Simulation summary

PBE+U gives Cu2CrF6 (space group P42/mnm) a heat of formation of -2.25 eV atom⁻¹.
DFT (r2SCAN) predicts that Ag2CuIn (space group P3m1) (remark: doubtful: it includes the strain energy of another functional's geometry) has a heat of formation of 0.14 eV atom⁻¹.
optB88-vdW gives Ga2BC2 (space group I4/mmm) (remark: doubtful: it includes the strain energy of another functional's geometry) a heat of formation of 0.64 eV atom⁻¹.
revPBE predicts that rhombohedral Hf$_3$SrO$_6$ (space group R32, No. 155) (remark: doubtful: it includes the strain energy of another functional's geometry) has a heat of formation of -2.94 eV atom⁻¹.
SevenNet-l3i5 (machine-learned potential) predicts that spinel Al$_2$CdO$_4$ (space group Fd-3m, No. 227) has a heat of formation of -2.44 eV atom⁻¹. When it is measured, the formation enthalpy is -1917 kJ/mol (298 K, Kubaschewski's thermochemical tables).
SevenNet-0 (machine-learned potential) predicts that trigonal Ru$_6$CN$_2$ (space group P312, No. 149) (remark: doubtful: it relaxed to a cell whose proportions differ from the given one's by over 8%) has a heat of formation of 0.39 eV atom⁻¹.
DFT (PBE) predicts that Ba2GaNbO6 (space group Pmm2) has a heat of formation of -2.62 eV atom⁻¹.
PBEsol+D3 gives cubic Na$_3$SI (space group Pm-3m, No. 221) (relaxed from the R32 structure) a heat of formation of -1.36 eV atom⁻¹.
PET-OMat-S (machine-learned potential) gives rhombohedral InTe$_3$ (space group R3m, No. 160) a heat of formation of -0.03 eV atom⁻¹.
DFT (PBEsol) gives rhombohedral Zn$_3$CdS$_3$Se (space group R3m, No. 160) a heat of formation of -0.71 eV atom⁻¹.
RPBE predicts that trigonal WTiC (space group P3m1, No. 156) (remark: doubtful: it includes the strain energy of another functional's geometry) has a heat of formation of -0.47 eV atom⁻¹.
DFT (PBE) predicts that orthorhombic NbTa$_2$AsO$_{10}$ (space group Amm2, No. 38) has a heat of formation of -2.29 eV atom⁻¹.
DFT (PBEsol) gives orthorhombic WSnO$_5$ (space group Pmm2, No. 25) a heat of formation of -1.85 eV atom⁻¹.
rev-vdW-DF2 predicts that orthorhombic Ge$_2$SSe (space group Amm2, No. 38) has a heat of formation of -0.26 eV atom⁻¹.
SevenNet-l3i5 (machine-learned potential) predicts that cubic CuDyCs$_2$Cl$_6$ (space group Fm-3m, No. 225) has a heat of formation of -1.85 eV atom⁻¹.
optB88-vdW gives tetragonal Pd$_2$NCl (space group P4$_2$, No. 77) (remark: doubtful: it includes the strain energy of another functional's geometry) a heat of formation of 0.27 eV atom⁻¹.